Simulation summary

Formula & Symmetry & Case & lab value & Functional & Remark & Result \\
\hline
SrPbTi$_2$O$_6$ & No. 123 & (001)-plane biaxial strain: +2% & - & DFT (PBE) & - & cell volume per atom 13 A^3/atom \\
Mo7W & Im-3m & - & - & EAM (force field) & - & cell volume per atom 16 A^3/atom \\
Ag & Fm-3m & - & shear modulus 30.3 GPa (fcc), Young's modulus 81 GPa (fcc, 293 K), C11 120 GPa (fcc, single crystal, 298 K), C12 93.4 GPa (A1, single crystal, 298 K, adiabatic) & DFT (PBEsol) & - & average DOS within approximately ±0.2 eV of the Fermi level 0.263 states/eV per atom; average Fermi velocity 14.19 10⁵ m/s; VRH shear modulus G 34.84 GPa; Hill Young's modulus E$_H$ 95.23 GPa; C$_{11}$ 143.6 GPa; C$_{12}$ 106.7 GPa \\
CuAu-I ordered InGaAs2 & P-4m2 & - & - & DFT (PBEsol) & doubtful & C$_{44}$ 41.89 GPa; Hill-averaged Poisson ratio 0.289; Vickers hardness predicted by an empirical model 4.561 GPa; v$_L$ (polycrystal) 4.315 km s⁻¹; isotropic aggregate V$_S$ 2.351 km s⁻¹; θ$_D$ from elastic constants 265.6 K \\
ScAuO$_2$ & No. 166 & at 10 GPa & - & DFT (PBEsol) & - & calculated direct gap E$_g$,dir 1.572 eV \\
AlTaCSi & No. 160 & - & - & PET-OMAD-S (machine-learned potential) & - & K$_0$ 166 GPa \\
GeC & - & sheet, uniaxial Δa/a$_0$ = +1.6% at fixed transverse dimensions, with a the shortest lattice vector & - & PBE+D3 & - & ionisation energy 4.5 eV \\
Li$_8$CoO$_6$ & No. 185 & - & - & DFT (PBEsol) & - & magnetic moment per atom 0.3 μB per atom \\
Ta$_2$Mo$_2$O$_{11}$ & No. 166 & - & - & LDA+U & - & electron effective mass 0.66 m_e \\
GaAlO$_3$ & No. 155 & - & - & MACE-MPA-0+D3(BJ) (machine-learned potential) & - & cell volume per atom 9 A^3/atom \\
Na & Im-3m & - & C44 4.19 GPa (single crystal, 299 K, low reliability), Poisson's ratio 0.32 (bcc, polycrystal, derived from measured elastic moduli) & DFT (PBE) & - & C$_{44}$ 6.18 GPa; Hill-averaged Poisson ratio 0.338 \\
Sn$_3$Si$_7$ & No. 160 & (0001)-plane biaxial strain: -3% & - & r2SCAN meta-GGA & doubtful & average DOS within approximately ±0.2 eV of the Fermi level 0.087 states/eV per atom \\
TaWReAsP$_2$ & No. 8 & - & - & WC & - & average DOS within approximately ±0.4 eV of the Fermi level 0.494 states/eV per atom \\
1T-IrTe$_2$ & - & (11$\bar{2}$0)-plane biaxial strain: +0.75% & unstrained IrTe2 (C2/m): band gap 0 eV (a metal, no gap) & r2SCAN+D3(BJ) & - & calculated bandgap 0.0 eV \\
RuIr$_2$TaO$_8$ & No. 35 & - & - & DFT (PBEsol) & - & formation energy -1.5 eV/atom \\
B2 TiZn & Pm-3m & +1.6% biaxial strain in the (001) plane & - & DFT (PBEsol) & - & cell volume per atom 15 A^3/atom \\
LiAg$_2$O$_6$ & No. 150 & lattice fixed to that of LiAg$_2$F$_6$ & - & DFT (PBEsol) & - & average DOS within approximately ±0.2 eV of the Fermi level 1.525 states/eV per atom \\
GdMn$_2$Ge$_2$ & No. 139 & - & - & PET-OMat-S (machine-learned potential) & - & cell volume per atom 17 A^3/atom \\
Li$_3$Mn$_3$SbO$_8$ & No. 12 & (001)-plane biaxial strain: +2.4% & - & MACE-MPA-0 (machine-learned potential) & - & cell volume per atom 12 A^3/atom \\
CaTbFe & No. 62 & - & - & DFT (PBE) & - & cell volume per atom 27 A^3/atom \\
rock-salt HfN & - & (001)-plane biaxial strain: -3% & unstrained HfN (Fm-3m): volume 11.53 Å³/atom (diffraction) & MACE-MPA-0 (machine-learned potential) & - & cell volume per atom 11 A^3/atom \\
Ti$_2$SiGe & No. 187 & -2.4% (0001) biaxial strain, out-of-plane dimension fixed & - & optB88-vdW & without LO-TO splitting & highest optical phonon frequency at Γ 409 cm-1 \\
Pb$_3$Zr$_2$HfO$_9$ & No. 6 & - & - & WC & doubtful & electron effective mass 0.32 m_e \\
Co$_2$CuAl & No. 156 & - & - & EAM (force field) & - & VRH shear modulus G 36.55 GPa; Hill Young's modulus E$_H$ 96.52 GPa; C$_{11}$ 134.1 GPa; C$_{12}$ 74.63 GPa; C$_{13}$ 50.55 GPa; C$_{33}$ 188.9 GPa \\
Li$_5$AgCl$_6$ & No. 164 & - & - & DFT (PBEsol) & - & direction-averaged hole mass m$_h$ (harmonic mean) 3.443 m_e \\
Pb$_2$PH & No. 156 & - & - & DFT (PBEsol) & - & average DOS within approximately ±0.2 eV of the Fermi level 0.258 states/eV per atom; average Fermi velocity 6.262 10⁵ m/s \\
Ca$_3$Mn$_2$Al$_7$ & No. 166 & - & - & DFT (PBE) & - & cell volume per atom 20 A^3/atom \\
Be$_2$C & No. 225 & -2.25% strain applied along the [111] axis & unstrained Be2C (Fm-3m): volume 6.77 Å³/atom (diffraction) & PET-OMAD-S (machine-learned potential) & - & cell volume per atom 7 A^3/atom \\
In$_2$GaN$_3$ & No. 119 & - & - & DFT (PBEsol) & - & C$_{44}$ 93.24 GPa; Hill-averaged Poisson ratio 0.310; Vickers hardness predicted by an empirical model 9.808 GPa; v$_L$ (polycrystal) 5.915 km s⁻¹; isotropic aggregate V$_S$ 3.105 km s⁻¹; θ$_D$ from elastic constants 428.7 K \\
Ba$_2$InSbSe$_5$ & No. 36 & +3% (001) biaxial strain, out-of-plane dimension fixed & - & DFT-LDA & doubtful & total energy per atom referenced to zero strain 14.92 meV per atom \\
Sc$_2$Ge$_2$Te$_5$ & No. 164 & - & - & rVV10 & - & cell volume per atom 30 A^3/atom \\
CdZnSe2 & P-4m2 & +3% biaxial strain in the (001) plane & unstrained CdZnSe2 (alloy, F-43m): band gap 2.1 eV (experimental value quoted from Adachi's 2009 compilation) & HSE06@PBE & - & calculated direct gap E$_g$,dir 1.624 eV \\